DFT results

| Crystal | Symmetry | System | Functional | Volume [Å³/atom] | measured |
|---|---|---|---|---|---|
| B1 indium nitride | - | - | PBEsol | 12.6 | InN (P63mc): volume 15.39 Å³/atom (diffraction) |
| orthorhombic Nb3TaN4 | Pmm2 | ε_biax = +4.5% in the (001) plane | SCAN | 11.7 | - |
| hexagonal In2ZnSiO6 | P-6m2 | - | r2SCAN | 11.6 | - |
| γ-Nb4N3 | - | - | SCAN | 11.8 | - |
| tetragonal SnNiSrH | P4/nmm | - | LDA | 18.1 | - |
| tetragonal PdNa2H4 | I4/mmm | - | LDA | 12.1 | - |
| InGaAl8P10 | Cm | - | GFN1-xTB (tight binding) | 22.0 | - |
| trigonal Zn4Mg2SSe5 | P3m1 | ε_biax = -0.8% in the (0001) plane | PBE | 23.8 | - |
| tetragonal Al2NiRu | P4/mmm | ε_biax = -0.8% in the (001) plane | LAK | 12.8 | - |
| monoclinic Sn2CuAu | C2/m | -3% [001] uniaxial strain | SCAN | 19.9 | - |
| bcc indium | - | body-centred cubic before optimization | PET-MAD-S 1.6 (machine-learned potential) | 26.4 | In (I4/mmm): volume 26.02 Å³/atom (diffraction) |
| double perovskite cesium sodium yttrium chloride | - | 1 GPa | r2SCAN | 29.6 | Cs2NaYCl6 (Fm-3m) at ambient pressure: volume 30.97 Å³/atom (diffraction) |
| MnCo2Ge | Fm-3m | - | PBE | 11.8 | - |
| hexagonal close-packed rhodium | - | 1.5 GPa | PET-OMat-S (machine-learned potential) | 14.0 | Rh (Fm-3m) at ambient pressure: volume 13.75 Å³/atom (diffraction) |
| orthorhombic AlInN2 | Pmn21 | ε_biax = -1.5% in the (001) plane | PET-MAD-S 1.6 (machine-learned potential) | 12.5 | - |
| tetragonal AlGaIn2As4 | P-4m2 | - | PBE+D3 | 26.0 | - |